First-principles data

crystal, symmetry, system, observed, functional, remark, result
WS2 doped to 10^20.7 cm⁻³ with niobium and grown at 1100 °C in 10^0 bar of hydrogen with the anion chemical potential a fraction 0.35 of the way from the anion-poor to the anion-rich limit, -, -, -, VASP (PBEsol with hybrid band edges), "hydrogen from H2 or its compound with the anion, whichever gives it the lower chemical potential", log₁₀ of the valence-band hole concentration in cm⁻³ 20.70; thermal ionisation energy of the acceptor 0.186 eV; log₁₀(solubility/cm⁻³) 20.36; supersaturation (μ − μ_sat) 0.341 eV
monoclinic Al3AsTe3, #8, (0 0 1) slab, -, r²SCAN+rVV10, -, semilocal ionization energy 5.04 eV; electron affinity at the semilocal level 4.21 eV
orthorhombic HoNiGa4, #63, interstitial hydrogen, -, DFT-r2SCAN, 4f moments left out, binding energy for single-H insertion -0.54 eV; change in cell volume induced by one extra hydrogen atom 3.7 Å3; change in total magnetic moment of the cell on adding one H atom 0.00 μB
rhombohedral SrHgO2, #166, -, SrHgO2 (P3221): volume = 20.14 Å³/atom (diffraction), DFT-r2SCAN, -, volume per atom 20.2 Å3/atom
Cs3BiV2O8, P-3m1, -, -, DFT-r2SCAN, -, self-trapping energy EST of a hole 0.95 eV; hole polaron level above the VBM 1.91 eV
orthorhombic Ba3In2N2, #63, (1 1 2) slab, -, r²SCAN+rVV10, -, work function φ 2.52 eV
Y2PdCu, Fm-3m, -, -, DFT-PBE, -, ρ 6.72 g/cm3; energy above the convex hull of competing phases 30 meV per atom; crystal binding energy relative to isolated atoms 4.46 eV/atom; N(EF) 0.76 per eV per atom
"neutral OV center in 3C-SiC under (+0.3, +0.3, 0)% strain", -, -, -, ΔSCF r²SCAN with transition dipole from the orbitals, -, radiative lifetime (τr) 28.0 ns
monoclinic TlBiCl6, #12, start: r²SCAN, -, GW (G₀W₀@r²SCAN), -, calculated Eg 3.08 eV
molybdenite (molybdenum disulfide), #194, -, -, DFT-HSE06, -, calculated Eg 1.47 eV
orthorhombic Lu3Ir, #62, -, -, DFT-r2SCAN, -, ρ 12.14 g/cm3; energy above the convex hull of competing phases -5 meV per atom; crystal binding energy relative to isolated atoms 5.69 eV/atom; N(EF) 0.66 per eV per atom
orthorhombic ThCoGa4, #63, -, -, r²SCAN+rVV10, -, enthalpy of formation -0.48 eV/atom